ilmenite-type ZnSiO3 in R-3 by SOGGA → CBM effective mass 0.34 m0
YSc2Ge4 in Immm, no. 71, on the lattice of YSc2Si4 by PET-OMat-S (machine-learned potential) → G_VRH 58.13 GPa, Young's modulus (Voigt–Reuss–Hill average) 149.6 GPa, polycrystalline Poisson's ratio ν (Hill average) 0.287, longitudinal acoustic velocity (polycrystalline average) 5.677 km/s, polycrystalline transverse sound velocity 3.103 km/s, ΘD (elastic) 389.9 K
CrFCl2 in Immm, no. 71, +2% biaxial strain in the (001) plane by rev-vdW-DF2 (remark: doubtful) → directional harmonic mean hole mass ⟨1/mh*⟩⁻¹ 3.318 m0
W3Ru3AgAl in Pmm2, no. 25 by WC → density of states N(E) averaged over approximately EF ± 0.2 eV 0.952 states/eV per atom
Ni2PtAl3 in P3m1, no. 156, -0.5% biaxial strain in the (10-10) plane by DFT (r2SCAN) → theoretical band-gap energy 0.00 eV
Cu4AgGa in Cmmm, no. 65 by GAM → theoretical band-gap energy 0.00 eV
delta′-NbN in P63/mmc, +3% uniaxial strain along [11-20] by hybrid DFT (HSE06) → theoretical band-gap energy 0.00 eV; vs expt.: unstrained NbN (Fm-3m): band gap 0 eV (a metal, no gap)
Sr2ZrSnO6 in P2_1/c, no. 14 by DFT (PBEsol) (remark: doubtful) → directional harmonic mean hole mass ⟨1/mh*⟩⁻¹ 2.432 m0
BeMg3S4 in P-43m by HSE06+BSE → index of refraction n at a wavelength of 589 nm accounting for electron-hole attraction 2.272
Sc2FeGa4Sn2 in I4/mmm, -0.75% biaxial strain in the (001) plane by DFT (PBEsol) → strain energy Es 1.268 meV/atom, average in-plane stress (tensile positive) -1.379 GPa
Ba2La2Cu2Se3S3 in Pm, no. 6, +4.5% biaxial strain in the (001) plane, other dimensions held by hybrid DFT (HSE06) → theoretical band-gap energy 1.95 eV
Pb2CdBeTe4 in P3m1, no. 156 by MVS → directional harmonic mean hole mass ⟨1/mh*⟩⁻¹ 0.630 m0
Ca8Pd6CuAg in Fmm2, no. 42, -3% biaxial strain in the (100) plane by DFT (r2SCAN) → mean atomic volume 23.2 Å³/atom
BAl3Sb2As2 in Cmm2, no. 35 by vdW-DF-cx → density of states N(E) averaged over approximately EF ± 0.2 eV 0.018 states/eV per atom
Mg3Hg2SeTe4 in R3m, no. 160, +1% biaxial strain in the (0001) plane by MACE-MPA-0+D3(BJ) (machine-learned potential) → strain energy Es 1.514 meV/atom, average in-plane stress (tensile positive) 0.730 GPa
Sr2MnNbO6 in I4/m by DFT (r2SCAN) → mean atomic volume 12.5 Å³/atom